Computed values

According to r²SCAN with spin–orbit coupling, intermetallic ZrFe4Pt in F-43m, no. 216 has a spin magnetisation of 1.38 T.
According to r²SCAN with spin–orbit coupling, intermetallic FeCo5Al4 in P4/mmm, no. 123 has a spin magnetisation of 0.57 T.
At the r²SCAN with spin–orbit coupling level, VCrZn4 in F-43m shows a spin magnetisation of 0.11 T.
According to r²SCAN with spin–orbit coupling, TaFe4Ag in F-43m has a spin magnetisation of 1.23 T.
According to r²SCAN with spin–orbit coupling, intermetallic Fe3NiAl4 in P4/mmm, no. 123 has a spin magnetisation of 0.27 T.
According to r²SCAN with spin–orbit coupling, intermetallic Hf2MnFe in Fm-3m, no. 225 has a spin magnetisation of 0.66 T.
At the r²SCAN with spin–orbit coupling level, C15 Fe2Sc shows a spin magnetisation of 0.90 T. In the lab, Fe2Sc (P63/mmc) shows a net moment of 0.773 μB/atom (at 4 K, from magnetisation isotherms, on a powder).
According to r²SCAN with spin–orbit coupling, intermetallic Ti4Mn3Ga in Pmmm, no. 47 has a spin magnetisation of 0.23 T.
At the r²SCAN with spin–orbit coupling level, C15b CaMgNi4 shows a spin magnetisation of 0.18 T.
According to r²SCAN with spin–orbit coupling, calcium indium molybdenum fluoride (CaInMoF6) in P-31c, no. 163 has a spin magnetisation of 0.21 T.
At the r²SCAN with spin–orbit coupling level, F5ORb2TlV in I4mm, no. 107 shows a spin magnetisation of 0.06 T.
According to r²SCAN with spin–orbit coupling, Sc2Fe3Ru in P63/mmc has a spin magnetisation of 0.80 T.
At the r²SCAN with spin–orbit coupling level, intermetallic V2Fe2Co in Cmcm, no. 63 shows a spin magnetisation of 0.85 T.
At the r²SCAN with spin–orbit coupling level, intermetallic Hf2FeCo in Fm-3m, no. 225 shows a spin magnetisation of 0.21 T.
According to r²SCAN with spin–orbit coupling, intermetallic VMn2Ir in Fm-3m, no. 225 has a spin magnetisation of 0.88 T.
According to r²SCAN with spin–orbit coupling, Fe3AuN in Pm-3m has a spin magnetisation of 1.63 T.